DFT results

Calculations on cubic aluminium antimonide (-2.4% axial strain along [110] at fixed cross-section) with r²SCAN yield a calculated min. direct gap of 2.069 eV. Experimentally, unstrained AlSb (F-43m) has a smallest direct gap of 2.15 eV. With PBEsol, we obtain for antifluorite dirubidium selenide (at p = 4 GPa) a calculated min. direct gap of 2.731 eV. Calculations on rutile hafnium(IV) oxide with LDA yield a calculated min. direct gap of 3.848 eV. Experimentally, HfO2 (monoclinic, P21/c) has a smallest direct gap of 5.61 eV (powder, 300 K, diffuse reflectance). Calculations on cesium dichloroiodate (CsICl2) (space group R-3m, #166) ([0001]–[1-100] shear strain: +1.5%) with PBE0@PBE yield a calculated min. direct gap of 4.388 eV. Calculations on defect chalcopyrite Al2CdTe4 (+2% uniaxial strain parallel to [100]) with PBE0@PBE yield a calculated min. direct gap of 2.885 eV. With GW (G₀W₀@PBE), we obtain for Ge4SSe3 (space group Pm) (+2% uniaxial strain along [100]) a calculated min. direct gap of 1.345 eV. With WC, we obtain for LuO3Y (space group R3c, #161) a calculated min. direct gap of 4.226 eV. Calculations on MoS2Se2W (space group P3m1, #156) ((0001) plane strained biaxially by +3%) with PBE0@PBE yield a calculated min. direct gap of 2.452 eV. In the lab, MoS2Se2W (alloy, P63/mmc) shows an optical gap of 1.74 eV (nanostructure, UV-Vis absorbance). Calculations on GaAl2Sb3 (space group P3m1) with PBE yield a calculated min. direct gap of 0.371 eV. Calculations on a two-dimensional crystal of AuHO2 (uniaxial ε = +1.5% along the shortest lattice translation) with r²SCAN yield a calculated min. direct gap of 1.925 eV. Calculations on Bi2Ge2SeTe4 (space group Cm, #8) with PBE yield a calculated min. direct gap of 0.367 eV. With LDA, we obtain for Li2NbO6Ta (space group R-3, #148) a calculated min. direct gap of 2.968 eV. Calculations on SnGe4STe4 (space group R3m) (+2.4% biaxial strain in the (0001) plane, other dimensions held) with rev-vdW-DF2 yield a calculated min. direct gap of 0.674 eV. Calculations on disodium metasilicate (Na2SiO3) (space group Cmc2_1, #36) ((010) plane strained biaxially by +1%) with HSE06@PBE yield a calculated min. direct gap of 5.931 eV. With HSE06@PBE, we obtain for GeN4Si2 (space group Pm, #6) a calculated min. direct gap of 5.163 eV. Calculations on Al3As2P (space group I-4m2, #119) (-2.25% axial strain along [100] at fixed cross-section) with HSE06@PBE yield a calculated min. direct gap of 2.392 eV.